{"compound": "O3 Pb1 Zr1", "space_group": "P4mm", "method": "PBEsol", "volume [Å³ per atom]": 14.4, "measured": "O3 Pb1 Zr1 (Pbam): volume = 14.27 Å³/atom (100 K, diffraction)"}
{"compound": "ordered FeTe0.25S1.75", "space_group": "R3", "method": "PET-OMat-S (machine-learned potential)", "volume [Å³ per atom]": 14.1}